First-principles data

rSCAN predicts that WReSe4 (space group P-6m2, no. 187) has a density of states within about 0.2 eV of the Fermi level of 0.356 states/eV per atom, a spin polarisation near the Fermi level of 88.02 % and a largest spin moment on one atom of 0.922 μB.

MACE-MPA-0 (machine-learned potential) predicts that AlGa2N3 (space group Fmm2, no. 42) (remark: doubtful: it includes the strain energy of another functional's geometry) has a formation energy of -0.42 eV/atom.

PET-OMat-S+D3(BJ) (machine-learned potential) predicts that WS2 (space group P63/mmc) (+3.6% biaxial strain in the (0001) plane) (remark: without LO-TO splitting) has a highest zone-center phonon frequency of 422 cm-1. As measured, unstrained WS2 (P63/mmc) has a highest zone-centre phonon of 438.3 cm⁻¹ (powder, 300 K, infrared reflectance).

PBEsol gives face-centered cubic tantalum a density of states within about 0.2 eV of the Fermi level of 1.228 states/eV per atom and a mean Fermi velocity of 5.569 10⁵ m/s.